Formula; Space group; Theory; Result; measured
NaReO4; I41/a; HSE06; computed smallest direct band-gap energy E_g,dir 4.98 eV; -
KFe2AsO5; R3, rhombohedral; r²SCAN; computed smallest direct band-gap energy E_g,dir 1.30 eV; -
InAl3Se5; R32, rhombohedral; HSEsol; "computed smallest direct band-gap energy E_g,dir 2.00 eV; mass per unit volume 4.19 g cm⁻³; E_compound − E_competing phases 49 meV/atom"; -
BaY2O4; Pnma; HSE06; computed smallest direct band-gap energy E_g,dir 4.84 eV; -
K2Zn(CO3)2; R-3m, rhombohedral; r2SCAN+rVV10; computed smallest direct band-gap energy E_g,dir 3.74 eV; -
Li3BeF5; Pmn21, orthorhombic; r²SCAN; computed smallest direct band-gap energy E_g,dir 8.73 eV; -
CrRuBr6; P2/m, monoclinic; r2SCAN+U+rVV10; computed smallest direct band-gap energy E_g,dir 0.54 eV; -
orthorhombic zinc tin nitride; Pna21, orthorhombic; HSE06; computed smallest direct band-gap energy E_g,dir 1.34 eV; -
BOF (boron fluoride oxide); Pca21, orthorhombic; HSE06; computed smallest direct band-gap energy E_g,dir 11.19 eV; -
La2CCl2; R-3m; HSE06; computed smallest direct band-gap energy E_g,dir 1.18 eV; -
CsAuS3; C2/c, monoclinic; HSE06; computed smallest direct band-gap energy E_g,dir 1.94 eV; -
KFeO2 (potassium monoferrite); P212121, orthorhombic; r2SCAN+U; computed smallest direct band-gap energy E_g,dir 3.58 eV; -
BaCu2Te2; I4/mmm, tetragonal; HSE06; computed smallest direct band-gap energy E_g,dir 0.82 eV; -
CuPt-ordered In0.5Ga0.5P; R3m, rhombohedral; HSEsol; "computed smallest direct band-gap energy E_g,dir 1.53 eV; mass per unit volume 4.56 g cm⁻³; E_compound − E_competing phases 39 meV/atom"; band gap 1.85 eV (CuPt-ordered, 298 K, ordered alloy, smallest gap observed)
FeMoO4 (ferrous molybdate); I41md, tetragonal; PBE+U; computed smallest direct band-gap energy E_g,dir 1.25 eV; -
Rb2BeSiS4; C2, monoclinic; PBE; computed smallest direct band-gap energy E_g,dir 3.36 eV; -
Ra2BaUO6; P-1, triclinic; r²SCAN; computed smallest direct band-gap energy E_g,dir 2.54 eV; -
K2Ag(CN)2; P-1; HSE06; computed smallest direct band-gap energy E_g,dir 3.22 eV; -
Ba2TeBrCl2; I4/mmm; HSE06; computed smallest direct band-gap energy E_g,dir 2.45 eV; -
SrBiCuS3; P4/nmm; HSE06; computed smallest direct band-gap energy E_g,dir 0.83 eV; -
CsAlO2 (caesium aluminate); Fd-3m, cubic; HSE06; "computed smallest direct band-gap energy E_g,dir 6.15 eV; mass per unit volume 4.75 g cm⁻³; E_compound − E_competing phases -164 meV/atom"; -
ordered GeSe0.5S0.5; Pmc21, orthorhombic; HSE06; computed smallest direct band-gap energy E_g,dir 1.61 eV; GeSe0.5S0.5 (alloy, Pnma): smallest direct gap 1.38 eV (polarised absorption and photoreflectance)
NaMgSb; P4/nmm, tetragonal; HSE06; computed smallest direct band-gap energy E_g,dir 1.72 eV; -
Ca4MnO5; Immm, orthorhombic; r2SCAN+U; computed smallest direct band-gap energy E_g,dir 3.41 eV; -